Calculated properties

crystal & space group & system & lab value & method & remark & result \\
\hline
BaLaPd$_{2}$As$_{2}$ & P$\bar{3}$m1, no. 164 & neutral O in an interstitial position, 24-atom host supercell & - & r²SCAN & - & DOS within ~0.4 eV of E$_{F}$ 0.287 states/eV per atom \\
RaPtBiO6 & P312 & neutral O vacancy, 27-atom cell, from the pure elements & - & PBEsol & doubtful: the cell isn't fully relaxed & defect formation energy 1.18 eV \\
Au$_{2}$Al & I4$_{1}$/amd, no. 141 & neutral H in an interstitial position, gold-rich, 30 atoms/cell & - & MS-B86bl & doubtful: it includes the strain energy of another functional's geometry & defect formation energy 1.01 eV \\
ordered Ga$_{0.5}$Al$_{0.5}$Sb & Pca2$_{1}$, no. 29 & - & - & r²SCAN & - & a 7.538 Å; unit cell dimension b 7.539 Å; lattice parameter c 7.532 Å \\
NaGaO$_{2}$ (sodium gallate) & - & (010) slab, ~7 Å thick, outermost Na replaced by Ag & - & PBEsol & - & electron affinity 4.96 eV \\
In$_{6}$Ga$_{2}$P$_{3}$As$_{5}$ & P1, no. 1 & neutral As vacancy (site 2 of 5), 32-atom host supercell & - & r²SCAN & doubtful: the moment doesn't fit the electron count, so bands are partly filled on this k-mesh & total spin magnetic moment of the cell 0.655 Bohr magnetons; maximum local spin moment 0.079 Bohr magnetons \\
ScRhGaAl$_{4}$ & P4/mmm, no. 123 & Cd-on-Al substitution, 1 out of 16 & - & PBEsol & - & DOS within ~0.4 eV of E$_{F}$ 0.296 states/eV per atom \\
YAl3O6 & C2/c & (001) surface, 10.2 Å film & - & PBEsol & - & ionization potential 6.27 eV \\
LiInSe$_{2}$ (lithium indium selenide) & R$\bar{3}$m, no. 166 & (10$\bar{1}$0) slab, 11.2 Å thick film & - & r²SCAN & - & mean nearest-neighbour (NN) spacing 2.606 Å; extent of the slab's atomic coordinates along the surface normal 10.63 Å; shortest nearest-neighbor distance 2.479 Å \\
Nb$_{4}$ZnSi & P4/mcc, no. 124 & (101) slab, 5.9 Å thick film & - & HSE12 & - & theoretical band gap 0.00 eV \\
SrRhZn & - & (100) slab, thickness t ≈ 9 Å (ordered-cell indices), Ru substitution at the outermost Rh sites & - & r²SCAN & - & DOS within ~0.2 eV of E$_{F}$ 0.476 states/eV per atom; near-E$_{F}$ spin polarization 32.55 %; maximum local spin moment 0.908 Bohr magnetons \\
CuAlSe$_{2}$ (copper aluminium diselenide) & P4$_{2}$/m, no. 84 & (101) slab, 12.5 Å thick film & - & r²SCAN & - & mean nearest-neighbour (NN) spacing 2.287 Å; extent of the slab's atomic coordinates along the surface normal 11.50 Å; shortest nearest-neighbor distance 2.238 Å \\
ZrSnS$_{4}$ & P2$_{1}$, no. 4 & vanadium-on-Zr substitution, 1 out of 4 & - & LDA & doubtful: it includes the strain energy of another functional's geometry & substitution energy 3.00 eV \\
Ba2SrS3 & Immm & - & - & r²SCAN & - & direction-averaged hole mass m$_{h}$ (harmonic mean) 0.613 mₑ \\
TiRuO$_{4}$ & P2$_{1}$/c, no. 14 & (001) slab, 4.9 Å thick film & - & PBEsol & - & E$_{surf}$ 1.26 J m-2 \\
Ta$_{3}$Mo$_{5}$ & I4mm, no. 107 & - & - & MGGAC & - & DOS within ~0.4 eV of E$_{F}$ 0.518 states/eV per atom \\
RbErO$_{2}$ & R$\bar{3}$m, no. 166 & - & a = 3.45, c = 19.4 Å (diffraction) & PBEsol & - & a 3.442 Å; lattice parameter c 19.23 Å; ρ$_{calc}$ 7.186 g/cm3; mean nearest-neighbour (NN) spacing 2.432 Å; shortest nearest-neighbor distance 2.283 Å \\
MgPdAuZn & - & (110) slab, ~13 Å thick, outermost Au replaced by Cu & - & PBEsol & - & DOS within ~0.2 eV of E$_{F}$ 0.396 states/eV per atom \\
Pd2PtSn2 & Cmc21 & - & - & r²SCAN-L & - & DOS within ~0.2 eV of E$_{F}$ 0.340 states/eV per atom \\
Li$_{3}$IrO$_{4}$ & P$\bar{1}$, no. 2 & neutral O vacancy (next to 2 Ir and 4 Li), 32-atom host supercell & - & M06-SX & doubtful & theoretical widest band gap in the vicinity of the Fermi level 1.693 eV \\
Sr$_{3}$NiAu & C2/m, no. 12 & (110) slab, 12.0 Å thick film & - & PET-OMat-S (machine-learned potential) & - & E$_{surf}$ 0.50 J m-2 \\
GaAlPAs & P3m1, no. 156 & (11$\bar{2}$0) slab, 7.8 Å thick film & - & MS2 & - & ionization potential 5.68 eV \\
In$_{2}$Al$_{5}$Sb$_{7}$ & I$\bar{4}$m2, no. 119 & Si-on-Al substitution (site 3 of 3), 1 out of 10 & - & HSE06 & - & theoretical widest band gap in the vicinity of the Fermi level 0.763 eV; theoretical energy gap between occupied and unoccupied states 0.000 eV \\
FeRh$_{2}$Al$_{3}$ & P4/mmm, no. 123 & neutral Rh vacancy, 24-atom host supercell, chemical potentials taken from the elemental phases & - & LDA & doubtful: it includes the strain energy of another functional's geometry & defect formation energy 2.45 eV \\
ScZrZn$_{2}$ & P4/mmm, no. 123 & (110) slab, 4.6 Å thick film & - & r²SCAN & - & E$_{surf}$ 1.63 J m-2 \\
NaVF$_{4}$ & P2$_{1}$/c, no. 14 & (001) slab, 3.7 Å thick film & - & PBEsol & - & magnetic moment 0.33 μB per atom \\
In2PSb & I-42d & - & - & PBEsol & - & minimum optical phonon frequency ω$_{min}$ at the Γ point (imaginary modes negative) 45.49 1/cm \\
CaZnSn & - & (001) film, about 8 Å thick (on the ordered crystal's own axes), with La for the outermost Ca & - & HSE06 & doubtful: this k-mesh is coarse for a metal & WF 2.45 eV \\
RuRhPtAl$_{3}$ & Amm2, no. 38 & (010) slab, 4.2 Å thick film & - & LDA & - & theoretical band gap 0.00 eV \\
Sr2Cu3Ga4Ge & P-4m2 & Si substituting for Ga (site 1 of 3), 25% Si & - & HSE06 & - & DOS within ~0.4 eV of E$_{F}$ 0.267 states/eV per atom \\
Ir3Co & - & (100) film, about 8 Å thick & - & PBEsol & - & DOS within ~0.2 eV of E$_{F}$ 1.449 states/eV per atom; near-E$_{F}$ spin polarization -15.18 %; maximum local spin moment 1.635 Bohr magnetons \\
Zr$_{5}$TaZn$_{4}$ & P4/mmm, no. 123 & (110) slab, 4.7 Å thick film & - & r²SCAN & - & E$_{surf}$ 1.80 J m-2 \\